compound & space group & system & experiment & functional & remark & result \\
\hline
Ga4Te2SeS & P3m1 & - & - & PBE+D3(BJ) & doubtful: the gap is so narrow that the bands may be inverted & hole mass (harmonic mean over directions) 0.225 m_e \\
HfO$_2$ & Pbca, orthorhombic & +2.4% biaxial strain in the (001) plane & unstrained HfO2 (Pbca): volume 11.04 Å³/atom (diffraction) & SevenNet-0 (machine-learned potential) & - & volume 12.0 Å³/atom \\
Ti$_3$C$_2$ & R3m, rhombohedral & +3% biaxial strain in the (0001) plane & - & PET-OMat-S (machine-learned potential) & - & volume 12.7 Å³/atom \\
Ir$_2$PtNiSi$_4$ & Amm2, orthorhombic & - & - & PET-OMat-S (machine-learned potential) & - & lowest optical phonon at the zone centre (negative if imaginary) 88.06 cm⁻¹ \\
Fe3AsO7 & R3m & spins alternating (0001) planes & - & DFT-PBE & - & lattice constant a 8.204 Å; lattice constant c 7.013 Å; density 4.320 g/cm³; mean distance to the nearest neighbour 1.803 Å \\
WMo$_2$CrN$_4$ & P3m1, trigonal & -1% biaxial strain in the (0001) plane & - & DFT-PBE & doubtful & strain normal to the (0001) plane 0.544 % \\
SiO2 & P6222 & - & volume 13.23 Å³/atom (diffraction) & DFT-PBEsol & - & volume 14.0 Å³/atom \\
rhombohedral CrCl$_3$ & R$\bar{3}$, rhombohedral & -2.25% uniaxial strain along [11-20] & unstrained CrCl3 (phase not stated): density 2.8 g/cm³; unstrained CrCl3 (rhombohedral layered, R-3): a = 5.942, c = 17.333 Å (225 K, hexagonal setting, single crystal diffraction) & r2SCAN+rVV10 & - & lattice constant a 5.956 Å; lattice constant c 17.30 Å; density 3.014 g/cm³; mean distance to the nearest neighbour 2.336 Å; shortest distance from Cl to its first shell of neighbours 2.333 Å; longest distance from Cl to its first shell of neighbours 2.346 Å \\
ordered Sn$_{0.5}$Si$_{0.5}$SSe & - & ultrathin sheet, +3% biaxial strain in its plane & - & DFT-r2SCAN & - & theoretical smallest direct gap 0.994 eV \\
ordered Sc$_{0.75}$Al$_{0.25}$N & C2/m, monoclinic & -0.8% biaxial strain in the (001) plane & - & DFT (LDA) & doubtful: the gap is so narrow that the bands may be crossed or inverted & theoretical smallest direct gap 1.289 eV \\
monoclinic LiYO2 & P21/c & +2.4% biaxial strain in the (001) plane, other dimensions held & - & DFT-PBE & doubtful & hole mass (harmonic mean over directions) 1.521 m_e \\
NaMgHBr$_2$ & Pmmm, orthorhombic & - & - & DFT-PBEsol & - & lattice constant a 3.710 Å; lattice constant b 3.761 Å; lattice constant c 7.443 Å; density 3.327 g/cm³; mean distance to the nearest neighbour 2.468 Å \\
Cu2NiIn & F-43m & - & - & PET-OMat-S (machine-learned potential) & without LO-TO splitting & top optical phonon 206 cm-1 \\
MgCd3Zn4O8 & P3m1 & - & - & MACE-MPA-0 (machine-learned potential) & - & shear modulus (Hill average) 29.34 GPa; Young's modulus (Hill average) 80.60 GPa; elastic constant C11 144.3 GPa; elastic constant C12 85.18 GPa; elastic constant C13 81.56 GPa; elastic constant C33 172.2 GPa \\
WMoSSe3 & Cm & -2.4% biaxial strain in the (100) plane & - & PBE+D3(BJ) & - & longest distance from Mo to its first shell of neighbours 2.521 Å; strain normal to the (100) plane 0.953 % \\
MnFe$_2$Ni$_3$ & P4/mmm, tetragonal & +1% biaxial strain in the (001) plane, other dimensions held & - & DFT-PBE & - & density of states within about 0.2 eV of the Fermi level 0.897 states/eV per atom; spin polarisation near the Fermi level -23.08 %; largest spin moment on one atom 3.047 μB \\